First-principles data

| compound | symmetry | system | functional | mean atomic volume [Å3/atom] | expt. |
|---|---|---|---|---|---|
| 2H-CuAlO2 | P63/mmc | - | PBE | 10 | volume = 9.99 Å³/atom (diffraction) |
| ZnPb<sub>3</sub> | Fm-3m | - | PBE | 29 | - |
| GeSi2O6 | C222 | - | PBE+D3(BJ) | 15 | - |
| Al<sub>6</sub>N<sub>5</sub>P | P3m1 | - | PBEsol | 12 | - |
| Sn<sub>3</sub>Si<sub>3</sub>N<sub>8</sub> | Pm | (010) biaxial strain, ε = +1.2% | r2SCAN | 14 | - |
| InAgO | P4/mmm | - | PBEsol | 17 | - |
| disilicon dinitride oxide | Cmc2<sub>1</sub> | (001) biaxial strain, ε = +1.2% | PET-OMat-S (machine-learned potential) | 12 | unstrained Si2N2O (Cmc21): volume = 11.70 Å³/atom (diffraction) |
| RuCuAl<sub>4</sub> | P4/mmm | (001) biaxial strain, ε = +1% | MACE-MPA-0 (machine-learned potential) | 17 | - |
| Ba<sub>2</sub>ZnBi<sub>2</sub> | Ibam | - | PET-MAD-S 1.6 (machine-learned potential) | 38 | volume = 36.96 Å³/atom (200 K, diffraction) |
| HgZn<sub>4</sub>S<sub>5</sub> | R3m | - | Stillinger-Weber (force field) | 21 | - |
| ZrTiSi2O8 | P321 | P321 order with 100% unlike pairs | PBE | 20 | - |
| HZO | Pc | (001) biaxial strain, ε = -1% | rVV10 | 11 | - |
| AlB3As4 | Pmm2 | - | PBE+D3(BJ) | 19 | - |
| Rh<sub>2</sub>CdSn | Fm-3m | pressurized to 2.5 GPa | PET-MAD-S 1.6 (machine-learned potential) | 16 | - |
| Ni<sub>3</sub>Zn<sub>3</sub>GaSb | Amm2 | pressurized to 8 GPa | LDA | 12 | - |
| Ba<sub>2</sub>LaTaO<sub>6</sub> | C2/m | (001) biaxial strain, ε = -2% | PET-OMAD-S (machine-learned potential) | 16 | - |
| germanium dioxide | I-4m2 | - | PBE | 18 | GeO2 (P42/mnm): volume = 9.21 Å³/atom (diffraction) |
| ZnCu<sub>2</sub> | I4/mmm | - | r2SCAN | 12 | - |
| SrTaNO<sub>2</sub> | Ama2 | - | PET-MAD-S 1.6 (machine-learned potential) | 13 | - |
| Ta<sub>3</sub>Nb<sub>3</sub>C<sub>2</sub>N<sub>4</sub> | Cm | pressurized to 2.5 GPa | PET-MAD-S 1.6 (machine-learned potential) | 11 | - |
| TiMo<sub>2</sub>VTe<sub>8</sub> | Pm | (001) biaxial strain, ε = -3.6% | PBE+D3(BJ) | 23 | - |
| W<sub>3</sub>Ag | P2/m | - | EAM (force field) | 17 | - |
| tetragonal lanthanum vanadate | I4<sub>1</sub>/amd | - | LDA | 15 | LaVO4 (P21/c): volume = 13.90 Å³/atom (293 K, diffraction) |
| W<sub>4</sub>SeTe<sub>7</sub> | Pm | (001) biaxial strain, ε = -1.5% | PBE+D3(BJ) | 24 | - |